Computed values

Q: What does DFT-HSE06 give for InGaAl₈As₄P₆ (space group Pm) ((001) plane strained biaxially by +1.5%, remaining dimensions unchanged)?
A: The theoretical E_g is 2.15 eV.

Q: What does DFT-HSE06 give for AgTeS₂ (space group Pmn2₁) (under 3 GPa pressure)?
A: The theoretical E_g is 0.00 eV.

Task: estimate the DFT-HSE06 result for Ga₄Al₂As₃Sb₃ (space group P3m1) (+3% isotropic strain within the (0001) plane).
Answer: theoretical E_g 0.23 eV

Q: What does DFT-HSE06 give for ReSnTeS₂Se (space group Cm)?
A: The theoretical E_g is 0.00 eV.

Task: estimate the PBEsol+DMFT result for tungsten niobium oxide (WNbO₄) (space group I4₁md) (using the WVO₄ cell parameters).
Answer: theoretical E_g 0.00 eV

Task: estimate the DFT-HSE06 result for Hg4LaZn (space group Pmma).
Answer: theoretical E_g 0.00 eV

Task: estimate the PBEsol+D3(BJ) result for Ba₂La₂Cu₂Se₃S₃ (space group Pm) (+3% isotropic strain within the (001) plane).
Answer: theoretical E_g 1.01 eV

Task: estimate the GW (G0W0@r2SCAN) result for AlGaSSe₂ (space group Cc).
Answer: theoretical E_g 3.36 eV

Q: What does DFT-HSE06 give for MgZnPbTiO₆ (space group R3)?
A: The theoretical E_g is 3.30 eV.

Q: What does PBE0 give for CsGeTaS₅ (space group P-1)?
A: The theoretical E_g is 2.56 eV.
Measurements on CsGeTaS5 (triclinic) find a band gap of 1.99 eV.

Q: What does DFT-HSE06 give for BeMg₃Se₂Te₂ (space group Pmm2)?
A: The theoretical E_g is 2.87 eV.

Task: estimate the rSCAN result for indium germanide (In₂Ge) (space group Fm-3m).
Answer: theoretical E_g 0.00 eV

Q: What does HISS give for C₁₈H₁₀F₂N₂ (space group P2₁/c)?
A: The theoretical E_g is 3.15 eV.

Q: What does DFT-HSE06 give for platinum tin selenide (PtSnSe₃) (space group C2/m)?
A: The theoretical E_g is 1.58 eV.

Q: What does r2SCAN-L give for triclinic disilver dimolybdate (+2% isotropic strain within the (100) plane)?
A: The theoretical E_g is 2.20 eV.
As measured, unstrained Ag2Mo2O7 (P-1) has a band gap of 2.63 eV (diffuse reflectance).

Q: What does HISS give for barium gold phosphide (Ba₃Au₂P₄) (space group C2/m)?
A: The theoretical E_g is 0.00 eV.